Computed values

According to DFT-HSE06, Y3CuSnS7 (P63) has a calculated minimum direct energy gap of 2.552 eV. According to DD-RSH-CAM, ordered WSe$_{0.25}$Te$_{1.75}$ (Cm, #8) (+1.6% uniaxial strain along [001]) has a calculated minimum direct energy gap of 1.121 eV. According to DFT-HSE06, Cd3 S2 Sb3 Sc3 Se1 (Cm, #8) (on the lattice of Cd3Sc3As3SeS2) has a calculated minimum direct energy gap of 0.908 eV. According to PBEsol0, tetragonal SrC$_2$ (I4/mmm, #139) has a calculated minimum direct energy gap of 4.471 eV. According to rVV10, I2 Sr1 (R-3m, #166) has a calculated minimum direct energy gap of 3.538 eV. At the r2SCAN0 level, Br3 Cl1 Ge2 La4 (Cm, #8) shows a calculated minimum direct energy gap of 1.534 eV. At the DFT-HSE06 level, C1 Na1 (Immm, #71) shows a calculated minimum direct energy gap of 4.839 eV. At the DFT (LDA) level, Ba1 Be1 H1 Sb1 (P3m1, #156) shows a calculated minimum direct energy gap of 2.073 eV. At the DFT-HSE06 level, α-V2O5 (Pmmn) (+3% biaxial strain in the (100) plane, other dimensions held) shows a calculated minimum direct energy gap of 3.823 eV. Measurements on unstrained V2O5 (Pmmn) find a smallest direct gap of 2.3 eV (powder, diffuse reflectance). At the HSE06+D3(BJ) level, N (C2/c, #15) (at 4 GPa) shows a calculated minimum direct energy gap of 9.183 eV. In experiments on N2 (Pa-3), the optical gap is 8.5 eV (film, 6 K, VUV absorption). At the DFT (LDA) level, SnGeSi4 (P3m1) (remark: doubtful: the gap is so narrow that the bands may be crossed or inverted) shows a calculated minimum direct energy gap of 0.156 eV. At the DFT (LDA) level, ordered Sr$_2$Ge$_{0.5}$Sn$_{0.5}$ (R-3m, #166) shows a calculated minimum direct energy gap of 0.276 eV. At the DD-RSH-CAM level, Al2 Ca1 S4 (I422, #97) shows a calculated minimum direct energy gap of 5.473 eV. When Al2 Ca1 S4 (Fddd) is measured, the optical gap is 4.83 eV (at 13 K, by optical absorption, on a single crystal). According to MGGAC, Al1 Cd1 Sb1 Se1 (R3m, #160) (on the lattice of CdAlSbS) has a calculated minimum direct energy gap of 1.836 eV. According to DD-r2SCANH, SrMg2P2O8 (P-3) has a calculated minimum direct energy gap of 9.190 eV. At the DFT-r2SCAN level, Bi1 Na2 Te4 Y1 (P2/m, #10) (+1% biaxial strain in the (100) plane) shows a calculated minimum direct energy gap of 1.802 eV. According to DFT-r2SCAN, B2 C2 Mg1 (Pnnm, #58) (at 5 GPa) has a calculated minimum direct energy gap of 2.085 eV. At the HISS level, Al1 In1 S6 Si2 (Cm, #8) (-1.2% uniaxial strain along [100]) shows a calculated minimum direct energy gap of 2.865 eV. At the r2SCAN+SOC level, LuTaS4 (C2/c) (+1.5% uniaxial strain along [001]) shows a calculated minimum direct energy gap of 0.950 eV. According to revM06, Ba1 Br2 Mg1 O2 Pb1 (Cm, #8) has a calculated minimum direct energy gap of 5.523 eV. At the SCAN+rVV10 level, Pt1 S1 (P4$_2$/mmc, #131) (-0.8% biaxial strain in the (110) plane) shows a calculated minimum direct energy gap of 0.964 eV. Experimentally, unstrained Pt1 S1 (P42/mmc) has a band gap of 1.4 eV (powder, diffuse reflectance). According to DFT-HSE06, Cr1 F6 Ni1 (R-3, #148) has a calculated minimum direct energy gap of 2.782 eV and a largest atomic spin magnetic moment of 1.817 Bohr magnetons. At the AK13 level, Mg2 Se4 Te1 Zn3 (Imm2, #44) shows a calculated minimum direct energy gap of 2.858 eV. According to DFT-PBEsol, F6 Sb1 Tl1 (C2/m, #12) has a calculated minimum direct energy gap of 4.388 eV.